SevenNet-0 (machine-learned potential) run on Sb2ZrO5 (Cmc2_1, orthorhombic) finished: bulk modulus K = 32 GPa
LDA run on MgScCo4 (F-43m) (remark: doubtful: it includes the strain energy of another functional's geometry) finished: E_f = -0.2 eV atom⁻¹
PET-OMat-S (machine-learned potential) run on ZrNbCN (P21/m) finished: volume = 12 Å³/atom
HISS run on Re3Si (Pm-3n, cubic) finished: lowest Γ-point phonon frequency excluding acoustic modes (imaginary reported as negative) = -61.07 1/cm
PBEsol run on Mo2RuAg (P4mm, tetragonal) finished: lowest Γ-point phonon frequency excluding acoustic modes (imaginary reported as negative) = 89.52 1/cm
r²SCAN run on MnGaSi (I4/mmm, tetragonal) (remark: without LO-TO splitting) finished: top zone-centre optical mode = 480 1/cm
r²SCAN run on FeTaF6 (Fm-3m, cubic), under uniaxial strain of +2% in the [001] direction, other dimensions fixed (remark: doubtful: the run may have ended in a false, metastable or unconverged electronic or spin state) finished: lowest Γ-point phonon frequency excluding acoustic modes (imaginary reported as negative) = -517.4 1/cm
PBEsol run on Mg2HfZr7Zn2 (I4mm, tetragonal), under uniaxial strain of +3% in the [001] direction finished: DOS near EF (about ±0.4 eV) = 0.975 states/eV per atom, strain energy Es = 1.467 meV/atom, stress along the uniaxial loading direction (positive for tension) = 0.504 GPa
HSE06 run on InAu2Sb (Pm), +1.5% uniaxial strain along [010] (remark: doubtful: it relaxed to a cell whose proportions differ from the given one's by over 8%) finished: computed bandgap energy = 0.0 eV
HSE06 run on CaCo2Si2 (I4/mmm, tetragonal) finished: volume = 15 Å³/atom
PBEsol run on MgZn4SeTe4 (Imm2, orthorhombic), under uniaxial strain of -1.2% in the [001] direction finished: lowest Γ-point phonon frequency excluding acoustic modes (imaginary reported as negative) = 35.62 1/cm
r2SCAN+SOC run on Ti2Sn (P6_3/mmc, hexagonal), at 8 GPa finished: volume = 17 Å³/atom [experiment: Ti2Sn (P63/mmc) at ambient pressure: volume 17.81 Å³/atom (diffraction)]
LAK run on BaCd2 (Fd-3m) finished: volume = 34 Å³/atom
LDA (VWN) run on VRuCo2 (P4/mmm, tetragonal) finished: computed bandgap energy = 0.0 eV
HSE06 run on CoNi3 (C2/m, monoclinic) (remark: doubtful: the cell isn't fully relaxed) finished: total magnetic moment per atom = 1.2 μ_B/atom [experiment: Co0.25Ni0.75 (alloy, Fm-3m): saturation moment per atom 0.89 μB]
MS2 run on Au2Al (Fm-3m, cubic) finished: DOS near EF (about ±0.2 eV) = 0.333 states/eV per atom, mean Fermi speed = 13.16 10⁵ m/s
r²SCAN run on CaZnCuGe2 (I-4m2, tetragonal) finished: e-ph resistivity at 300 K (I ∥ ab) = 9.646 μΩ·cm, e-ph resistivity at 300 K (I ∥ c) = 13.45 μΩ·cm, λep = 0.217, 300 K electron mean free path = 18.86 nm
PBEsol+D3(BJ) run on Na2AgCl3 (Immm) finished: E_f = -1.4 eV atom⁻¹
SCAN run on Li2BaCaSbAs (C2/m, monoclinic) (remark: doubtful: it includes the strain energy of another functional's geometry) finished: ΔH_mix relative to Li2BaCaAs2 (P-3m1) and Li2BaCaSb2 (P-3m1) = 15.56 meV/atom
DD-RSH-CAM run on Cd3HgS3Se (R3m, rhombohedral) finished: computed bandgap energy = 1.8 eV
optPBE-vdW run on SrMg2H6 (P-31m, trigonal) finished: lowest Γ-point phonon frequency excluding acoustic modes (imaginary reported as negative) = 119.5 1/cm
PBEsol run on HgO2 (Pa-3, cubic) finished: DOS near EF (about ±0.4 eV) = 0.316 states/eV per atom
PET-OMat-S (machine-learned potential) run on HfRuCu4 (F-43m) finished: volume = 13 Å³/atom
HSE06 run on CaHfO3 (Cmcm, orthorhombic) (remark: without LO-TO splitting) finished: top zone-centre optical mode = 744 1/cm
SevenNet-0+D3(BJ) (machine-learned potential) run on TiAs2O6H2 (P-3, trigonal) finished: volume = 13 Å³/atom
HSE06 run on Mn2Fe3 (Fmmm) (remark: doubtful: it relaxed to a cell whose proportions differ from the given one's by over 8%) finished: E_f = 0.2 eV atom⁻¹
HSE06 run on HfZrNbTe6 (P3m1, trigonal), under biaxial strain of +1.6% in the (0001) plane, other dimensions fixed finished: DOS near EF (about ±0.2 eV) = 0.343 states/eV per atom
r2SCAN+D3(BJ) run on HfZrS3Te (Cm, monoclinic), under biaxial strain of +1.5% in the (100) plane, other dimensions fixed finished: nearest-neighbor distance averaged over all atoms = 2.606 angstrom, minimum first-shell distance around S = 2.528 angstrom, d_max from S to its first coordination shell = 2.595 angstrom
HSE06 run on Cu2HgGeS2Se2 (C2) finished: computed bandgap energy = 0.8 eV
HSE06 run on HfNbVN3 (P312, trigonal) finished: total magnetic moment per atom = 0.2 μ_B/atom
r²SCAN run on MoP (P-6m2, hexagonal), under biaxial strain of +3% in the (11-20) plane, other dimensions fixed finished: nearest-neighbor distance averaged over all atoms = 2.500 angstrom, minimum first-shell distance around P = 2.500 angstrom, d_max from P to its first coordination shell = 2.518 angstrom
HSE06 run on Mg2STe (R3m) finished: computed smallest valence-to-conduction band gap at the same k-point = 2.329 eV